compound & space group & lab value & method & remark & volume [Å³ per atom] \\
\hline
TaW$_6$ & I4/mmm & - & EAM (force field) & - & 16.1 \\
Ba$_4$Pt$_4$In$_2$SnPbGe$_8$ & I4mm & - & r²SCAN & - & 23.7 \\
Ag$_3$AsS$_4$ & Pmn2$_1$ & volume = 22.33 Å³/atom (diffraction) & r2SCAN+D3(BJ)-ATM & - & 22.0 \\
Pt$_4$PdCu$_4$ & I4/mmm & - & r²SCAN & - & 13.7 \\
Mg3CdTi4N8 & P1 & - & PET-OMat-S+D3(BJ) (machine-learned potential) & - & 12.7 \\
Au$_6$Ag$_5$Ge & C2/m & - & r²SCAN & - & 17.4 \\
ordered Mg$_{0.75}$Hg$_{0.25}$Se$_{0.5}$Te$_{0.5}$ & Amm2 & - & HSE & - & 30.4 \\
antiperovskite Cu4N & Pm-3m & - & r²SCAN & - & 11.2 \\
ordered Mg$_{0.75}$Hg$_{0.25}$Te & P$\bar{4}$3m & - & PBE0 & - & 34.0 \\
MgRuGa & Amm2 & - & r²SCAN & - & 14.8 \\
ordered Rb$_{0.2}$K$_{0.8}$F & C2/m & - & SevenNet-l3i5 (machine-learned potential) & - & 20.6 \\
Rh$_2$NiAl$_3$ & P2/m & - & r²SCAN & - & 12.8 \\
SrN$_6$ & Fddd & - & PET-OMat-S (machine-learned potential) & - & 15.6 \\
Nb$_6$Mo$_5$Ru & Immm & - & MACE-MPA-0 (machine-learned potential) & - & 16.7 \\
NbW$_2$S$_3$Te$_3$ & Cm & - & rVV10 & - & 23.5 \\
VNi$_5$ & Cmmm & - & MEAM (force field) & doubtful: it relaxed to a cell whose proportions differ from the given one's by over 8% & 11.6 \\